DFT results

Cu2S (space group P2_1/c); r2SCAN+rVV10; heat of formation -0.16 eV per atom [expt.: formation enthalpy -19 kcal/mol (crystalline, from alpha sulfur)]
Rb2Te3 (space group Cmc2_1); HSE06; calculated bandgap 1.13 eV
Li16CaMg12 (space group I-43m); r2SCAN; net spin moment 0.00 μB per atom
BeTe (space group Pnma); r2SCAN; volume 26.3 Å^3/atom
Ba3Sb2B4Se10 (space group C2); r2SCAN+rVV10; volumetric mass density 4.72 g/cc; cohesive energy 4.24 eV per atom
LuPaO4 (space group I4_1/amd); r2SCAN; volume 12.5 Å^3/atom
K2Cu2Zr3Se8 (space group C2/m); PBE; calculated minimum direct energy gap 0.42 eV
MnAl2O4 spinel (space group Fd-3m), u: 6.2, double counting: following, kelvin: 600; PBEsol+DMFT at 600 K with U = 6.2 eV, paramagnetic; DMFT bandgap Eg in the PM phase 4.8 eV; largest persistent on-site moment along one axis in the paramagnetic DMFT solution 4.8 μB; largest instantaneous local magnetic moment along one axis from DMFT 4.84 μB
CsNa2NbSe4 (space group I-42m); PBE; heat of formation -1.04 eV per atom
CaMg2CdS4 (space group Pmn2_1); r2SCAN; heat of formation -1.56 eV per atom
Ti2Si (space group Fm-3m); PBE; volumetric mass density 3.87 g/cc; ΔE vs. competing phases 365 meV per atom; cohesive energy 5.36 eV per atom; density of states at the Fermi level 1.26 per eV per atom
EuNiAl4 (space group Cmcm); r2SCAN; bulk modulus B 83 GPa
Cd4OF6 (space group P-43m); r2SCAN; heat of formation -2.12 eV per atom
ilmenite AgSbO3; HSE06; calculated minimum direct energy gap 1.85 eV; calculated electronic band gap Eg with SOC included 1.79 eV [expt.: band gap 2.5 eV (ilmenite, ceramic, 300 K, spectroscopic ellipsometry); AgSbO3 (Fd-3m): optical gap 2.3 eV (at room temperature, by spectroscopic ellipsometry, on a polished pressed pellet)]
Tl3BiTe3 (space group R3m); r2SCAN+rVV10; net spin moment 0.00 μB per atom
AgInGeSe4 (space group I-4); r2SCAN+rVV10; heat of formation -0.43 eV per atom